Calculated properties

We ran PBEsol on PaZrBi [I4/mmm] and found that its volume is 25.7 Å³/atom.
When Ag₂ZnBr₂Cl₂ [F4̄3m] is calculated with r²SCAN, the volume is 24.7 Å³/atom.
We ran r²SCAN+rVV10 on SnV₂Br₆ [P1̄] and found that its volume is 28.9 Å³/atom.
When Li₂CaHgAl₆Si₆O₂₄ [P3̄] is calculated with r²SCAN, the volume is 12.6 Å³/atom.
When Na₂TaNbSe₂S₂ [P6̄m2] is calculated with HSE06, the volume is 18.8 Å³/atom.
We ran HSE06+D3 on Hg₂(BF₄)F₃ [R3̄] and found that its volume is 16.7 Å³/atom.
When silver antimonate [Pn3̄] is calculated with r²SCAN, the volume is 13.9 Å³/atom. Measurements on AgSbO3 (Fd-3m) find a volume of 13.44 Å³/atom (298 K, diffraction).
When Li2Si4O9 [C2/c] is calculated with r²SCAN, the volume is 12.3 Å³/atom.
We ran r²SCAN on Sn₃GeO₆ [R3] and found that its volume is 16.6 Å³/atom.
We ran r²SCAN on Zn₃Mo₂O₉ [P2₁/m] and found that its volume is 14.6 Å³/atom. Experimentally, Zn3Mo2O9 (P21/m) has a volume of 14.68 Å³/atom (diffraction).
We ran r²SCAN+rVV10 on Bi₂Nb₄O₁₃ [Cmc2₁] and found that its volume is 12.4 Å³/atom.
When Tc₆CoIr₃ [P2₁/m] is calculated with r²SCAN, the volume is 13.8 Å³/atom.
When Li₃In₃Ga₂Nb₄O₈ [P3̄] is calculated with r²SCAN, the volume is 13.2 Å³/atom.
When Sr₂PtAuC₈ [P6̄m2] is calculated with r²SCAN, the volume is 15.3 Å³/atom.
When Ac₆NiI₁₀ [P1̄] is calculated with r²SCAN+rVV10, the volume is 45.3 Å³/atom.
We ran r²SCAN on Mn₅Ge₂ [Ibam] and found that its volume is 14.6 Å³/atom.
We ran r²SCAN on Sr23SnSi8O40 [P4] and found that its volume is 14.5 Å³/atom.
When Ca2AcPBr4 [P3m1] is calculated with r²SCAN, the volume is 34.0 Å³/atom.
We ran r²SCAN+rVV10 on La2NI2 [R-3m] and found that its volume is 29.6 Å³/atom.
When tetragonal Mo2B [I4/mcm] is calculated with r²SCAN, the volume is 12.2 Å³/atom. Experimentally, it has a volume of 12.15 Å³/atom (diffraction).
We ran r²SCAN+rVV10 on CsRbIn2Sb2Te2 [P21/c] and found that its volume is 41.3 Å³/atom.
When Cs₄NbAsS₃ [P1] is calculated with HSE06+D3, the volume is 34.8 Å³/atom.
We ran r²SCAN+U on Mn₁₁O₁₂ [P4/nmm] and found that its volume is 11.1 Å³/atom.
When Tl2TiO5 [Pnma] is calculated with HSE06+D3, the volume is 12.4 Å³/atom.
When KBaRh3PtBi4 [P-1] is calculated with r²SCAN+rVV10, the volume is 24.6 Å³/atom.
When Sr₂P₇I [P2₁3] is calculated with r²SCAN, the volume is 25.3 Å³/atom.
When Sn₄B₂O₁₁ [Pnc2] is calculated with r²SCAN, the volume is 11.5 Å³/atom.
When KCu₂GeSe₄ [I4̄2m] is calculated with r²SCAN+rVV10, the volume is 23.0 Å³/atom.
We ran rev-vdW-DF2 on BaPb₂As₂ [R3̄m] and found that its volume is 32.1 Å³/atom.
We ran r²SCAN on Ba6Sr20MgO26 [I4mm] and found that its volume is 18.4 Å³/atom.
When Zr27C26 [Fm-3m] is calculated with r²SCAN, the volume is 13.3 Å³/atom.
When La2Os3B5 [C2] is calculated with r²SCAN+rVV10, the volume is 14.2 Å³/atom.